- Ca2CdC3N6 (C2/m): PBEsol (remark: doubtful: it relaxed to a cell whose proportions differ from the given one's by over 8%) transverse speed of sound in a polycrystal 2.546 km/s, elastic Debye temperature 356.4 K
- ordered Mg₀.₈Zn₀.₂Se (R3m, no. 160), +1.5% axial strain in the [11̄00] direction: AM05 computed band gap 2.04 eV
- LaGa₆Si (P4/mmm, no. 123): HSE06 (remark: without LO-TO splitting) highest zone-center phonon 261 cm-1
- CaGeSe₂ (Pm, no. 6): evGW0@PBEsol computed smallest direct gap 1.040 eV
- GaIn₂AlN₄ (I4̄, no. 82): r²SCAN density 6.083 g/cm³, mean distance to the nearest neighbour 1.971 Å, lattice constant a 4.743 Å, lattice constant c 9.278 Å, mean distance from the Ga site to its 4 nearest neighbours 1.963 Å
- KMgBi (P4/nmm, no. 129), at a pressure of 8 GPa: HSE06 computed smallest direct gap 1.819 eV [observed: KMgBi (P4/nmm) at ambient pressure: band gap = 0.02 eV (single crystal, 5.2 K, scanning tunnelling spectroscopy)]
- WIr₂Ga (P4/mmm, no. 123): PBEsol resistivity times mean free path, ρλ (mean over directions) 10.51 10⁻¹⁶ Ω m², resistivity times mean free path, ρλ (in the basal plane) 10.41 10⁻¹⁶ Ω m², resistivity times mean free path, ρλ (along c) 10.72 10⁻¹⁶ Ω m², Poisson's ratio (Hill average) 0.300, longitudinal speed of sound in a polycrystal 5.011 km/s, transverse speed of sound in a polycrystal 2.676 km/s
- In₅GaAs₂Bi₄ (C2, no. 5), at the lattice parameters of In₅GaAs₂Sb₄: PBEsol density of states within about 0.4 eV of the Fermi level 0.092 states/eV per atom
- Ba₂TiMnSe₆ (P3̄m1, no. 164): SevenNet-l3i5 (machine-learned potential) (remark: not the ground state; without LO-TO splitting) highest zone-center phonon 262 cm-1
- Al3NPAs (Imm2), -0.5% uniaxial strain along [010]: r²SCAN volume 17.0 Å³/atom
- Heusler MgPd₂In, at the lattice parameters of TiPd₂In: rVV10 lowest optical phonon at the zone centre (negative if imaginary) 108.6 cm⁻¹
- sodium tin tribromide (NaSnBr₃) (Cmc2₁, no. 36), +0.5% (010) biaxial strain: LC-ωPBE computed band gap 7.37 eV
- CaMgBiBr (R3̄m, no. 166): rVV10 computed band gap 1.07 eV
- Na₂SrSiO₄ (I4̄2m, no. 121): PBEsol elastic Debye temperature 366.4 K
- trigonal Se (P3121): HSE06+D3(BJ) computed smallest direct gap 1.792 eV [observed: smallest direct gap = 1.95 eV (at an unstated temperature)]
- CrRh2Pt (C2/m): r²SCAN volume 13.9 Å³/atom